Within PBE, Ir5CoSi2Ge (Pm) is found to have a calculated band gap of 0.00 eV.
Within PET-MAD-S 1.6 (machine-learned potential), Ag2CuSn (Pm) (+1.2% uniaxial strain along [010]) is found to have a volume of 17.3 Å³ per atom.
Within GW (G0W0 from PBE), InBN2 (R3m) is found to have a calculated band gap of 1.52 eV.
Cs2SeBrF6 (Fm-3m) was studied in optB88-vdW, where its density of states within about 0.2 eV of the Fermi level equals 0.428 states/eV per atom.
Within rev-vdW-DF2, GaSbTe3 (R3m) (remark: doubtful: it includes the strain energy of another functional's geometry) is found to have a formation energy of -0.12 eV per atom.
Ni3Fe (Pmmn) was studied in PBEsol, where its volume equals 10.6 Å³ per atom. As measured, Ni3Fe (Pm-3m) has a volume of 11.14 Å³/atom (diffraction).
Ta5SiC6 (P31m) was studied in r2SCAN, where its volume equals 12.6 Å³ per atom.
ZrCSi (Fdd2) (at 1.5 GPa) was studied in PBE, where its volume equals 14.2 Å³ per atom.
Within PBEsol, In2GaSb2P (Imm2) (remark: doubtful) is found to have a shear modulus (Hill average) of 25.25 GPa, a Young's modulus (Hill average) of 65.12 GPa, a Poisson's ratio (Hill average) of 0.289, a Vickers hardness (empirical estimate) of 3.813 GPa, a longitudinal speed of sound in a polycrystal of 3.968 km/s and a transverse speed of sound in a polycrystal of 2.160 km/s.
CdInAlO4 (R3m) (+1.5% biaxial strain in the (0001) plane) was studied in SevenNet-l3i5 (machine-learned potential), where its volume equals 12.9 Å³ per atom.
Within rev-vdW-DF2, ordered Ga0.75Al0.25As (P3m1) (remark: without LO-TO splitting) is found to have a highest zone-center phonon of 358 cm⁻¹.
Within MACE-MPA-0 (machine-learned potential), Ni7Au (Fm-3m) (+1.5% shear strain between [110] and [001]) is found to have an energy relative to the unstrained cell of 0.999 meV/atom and a shear stress of 1.806 GPa.
La2BiAlO6 (P-6m2) was studied in MACE-MPA-0 (machine-learned potential), where its formation energy equals -2.84 eV per atom.
A sheet of Sn3S5Se was studied in r2SCAN (remark: doubtful), where its electron affinity equals 5.24 eV.
Ti3NbSi8 (Cm) was studied in PBE, where its formation energy equals -0.53 eV per atom.
Ca3AsPO8 (R3m) was studied in PBEsol+D3(BJ), where its calculated band gap equals 4.33 eV.